DFT results

Within DFT (r2SCAN), strontium-site barium in BiO$_{6}$ScSr$_{2}$ (P2$_{1}$/c) (sublattice concentration 1/8) is found to have a lattice constant a of 5.812 Å, a lattice constant b of 5.835 Å, a lattice constant c of 10.07 Å, a mean distance from the doped site to its 8 nearest neighbours of 2.805 Å and a change in volume per atom of 0.948 %. Gallium-site aluminum (12-fold site) in Ga$_{5}$IrU (P4/mmm) (sublattice concentration 1/20) was studied in DFT (r2SCAN), where its lattice constant a equals 4.313 Å, its lattice constant c equals 6.669 Å, its mean distance from the doped site to its 12 nearest neighbours equals 2.961 Å and its change in volume per atom equals -0.012 %. Within DFT (r2SCAN), Ca4Mg (Cc) is found to have a lattice constant a of 10.11 Å, a lattice constant b of 10.11 Å and a lattice constant c of 7.789 Å. Within DFT (r2SCAN), Pt substituting for Ge in Cu2GeS3 (Imm2) (1 in 5) is found to have a lattice constant a of 3.765 Å, a lattice constant b of 11.05 Å, a lattice constant c of 5.259 Å, a mean distance from the doped site to its 4 nearest neighbours of 2.322 Å and a change in volume per atom of -0.373 %. Within DFT (r2SCAN), ScCuIn (P-62m) is found to have a lattice constant a of 7.364 Å, a lattice constant c of 3.526 Å, a density of 6.717 g/cm³, a mean distance to the nearest neighbour of 2.736 Å and a shortest distance between two atoms of 2.651 Å. Within DFT (r2SCAN), As substituting for Pt in fluorite-type PtAl2 (Fm-3m) (1 in 16) is found to have a lattice constant a of 5.915 Å, a mean distance from the doped site to its 8 nearest neighbours of 2.691 Å and a change in volume per atom of 0.558 %. Within DFT (r2SCAN), yttrium-site bismuth in Pd$_{9}$TeY$_{2}$ (P4/mmm) (sublattice concentration 1/4) is found to have a lattice constant a of 4.084 Å, a lattice constant c of 12.26 Å, a mean distance from the doped site to its 12 nearest neighbours of 2.891 Å and a change in volume per atom of 0.265 %. Within DFT (r2SCAN), Te substituting for Se in a sheet of Hf2S3Se (1 in 6) is found to have a lattice constant a of 7.351 Å, a height between the outermost atoms of 3.559 Å, a mean distance from the doped site to its 3 nearest neighbours of 2.886 Å and a change in area per atom of 0.423 %. Experiment gives NdNi2P2 (I4/mmm) a = 3.942, c = 9.461 Å. Within DFT (PBEsol), NdNi2P2 (I4/mmm) is found to have a lattice constant a of 3.860 Å and a lattice constant c of 9.475 Å. Aluminum-site lead in rhombohedral lanthanum aluminum oxide (doped with 25% lead) was studied in DFT (r2SCAN), where its lattice constant a equals 5.520 Å, its lattice constant c equals 14.13 Å, its mean distance from the doped site to its 6 nearest neighbours equals 2.279 Å and its change in volume per atom equals 13.95 %. Within DFT (r2SCAN), gallium-site zinc (site 2 of 3) in Ga$_{4}$PdPt$_{3}$Y$_{2}$ (C222) (sublattice concentration 1/12) is found to have a lattice constant a of 5.817 Å, a lattice constant b of 5.812 Å, a lattice constant c of 10.81 Å, a mean distance from the doped site to its 4 nearest neighbours of 2.572 Å and a change in volume per atom of -0.154 %. Within DFT (r2SCAN), Mg$_{3}$Rh$_{4}$Ti (P4/mmm) is found to have a lattice constant a of 4.345 Å, a lattice constant c of 6.179 Å, a density of 7.579 g/cm³, a mean distance to the nearest neighbour of 2.653 Å and a mean distance from Rh to its 14 nearest neighbours of 2.843 Å.